{"compound": "monoclinic La4Ni2Ga5 intermetallic", "space_group": "P2/m, #10", "method": "r2SCAN", "density [g/cm³]": 6.57}
{"compound": "NaInSnS4", "space_group": "I-4", "method": "HSE06", "computed band gap [eV]": 3.2, "measured": "NaInSnS4 (hexagonal): band gap = 2.4 eV"}
{"compound": "monoclinic potassium copper manganese chloride KCuMnCl5", "space_group": "C2/c, #15", "method": "r²SCAN+U+rVV10", "nearest neighbours (Cu–Cl) [Å]": 2.25, "nearest neighbours (Mn–Cl) [Å]": 2.43, "nearest neighbours (K–Cl) [Å]": 3.07}
{"compound": "triclinic C13H17BrCl2N2OPtS", "space_group": "P-1, #2", "method": "r²SCAN+rVV10", "formation energy [eV/atom]": -0.2}
{"compound": "tetragonal Ag2CuIn intermetallic", "space_group": "I-4m2, #119", "method": "r2SCAN", "field gradient Vzz (Cu) [×10²¹ V/m²]": 1.20, "field gradient's asymmetry (Cu)": 0.00, "quadrupole coupling size (Cu) [MHz]": 6.40, "highest NQR line (Cu) [MHz]": 3.20}
{"compound": "tetragonal Sc2Cu2Bi intermetallic", "space_group": "P4/mbm, #127", "method": "r2SCAN", "states at Fermi level with spin-orbit coupling [per eV per atom]": 0.32}
{"compound": "orthorhombic barium zinc aluminum germanide BaZn2AlGe", "space_group": "Imm2, #44", "method": "r2SCAN", "elastic constant (C11) [GPa]": 110, "elastic constant (C12) [GPa]": 29.6, "elastic constant (C13) [GPa]": 39.4, "elastic constant (C22) [GPa]": 94.4, "elastic constant (C23) [GPa]": 37.1, "elastic constant (C33) [GPa]": 91.0}
{"compound": "monoclinic strontium calcium iridium oxide Sr2Ca2IrO6", "space_group": "C2, #5", "method": "HSE06", "sizes of the largest moments within atomic spheres (Ir) [μB]": 0.51, "measured": "Sr2Ca2IrO6 (K4CdCl6-derived rhombohedral, R-3): ordered moment = 0.66 μB (single crystal, for Ir, single-crystal neutron diffraction refinement)"}